First-principles data

VTiZr2S8 [P-3m1], at 4 GPa; BEEF-vdW; average volume per atom: 19.4 Å³ per atom
FeSi2 [Cmce], +1.5% biaxial strain in the (100) plane; r2SCAN; direction-averaged hole mass mh (harmonic mean): 0.263 mₑ; E_strain: 8.075 meV per atom; mean in-plane stress (negative in compression): 6.863 GPa [measured: unstrained FeSi2 (Cmce): hole mass = 0.9 m_e (multi-band fit to Udono's measured conductivity)]